| formula | space group | functional | shear modulus μ [GPa] | tensile modulus [GPa] | measured |
|---|---|---|---|---|---|
| tetragonal BaZn3S4 | I-4m2 | DFT-r2SCAN | 34.4 | 88.4 | - |
| cubic CsTlF3 | Fm-3m | r2SCAN+rVV10 | 13.3 | 36 | - |
| hexagonal Ba2AsCl | P63/mmc | r2SCAN+rVV10 | 14.4 | 37 | - |
| tetragonal RaBaZnN2 | P4/nmm | r2SCAN+rVV10 | 23 | 62 | - |
| Li4O(O2) | C2/m | DFT-r2SCAN | 50 | 124 | - |
| orthorhombic ordered Zr0.5Ti0.5O2 | Pca21 | DFT-r2SCAN | 78 | 205 | Zr0.5Ti0.5O2 (alloy, Pbcn): Young's modulus 161 GPa (impulse excitation on ceramics of several porosities) |
| monoclinic Cs2NaSbS4 | C2 | r2SCAN+rVV10 | 5.9 | 15.5 | - |
| rhombohedral CaTi3N4 | R-3m | DFT-r2SCAN | 171.6 | 415 | - |
| orthorhombic ScCrC2 | Pmmn | DFT-PBEsol | 132 | 330 | - |
| Li3BP2O8 | P-1 | DFT-r2SCAN | 37 | 94 | - |
| orthorhombic PuCr2B6 | Immm | DFT-r2SCAN | 213.8 | 496 | - |
| NdNbO4 | C2/c | DFT-r2SCAN | 49 | 130 | - |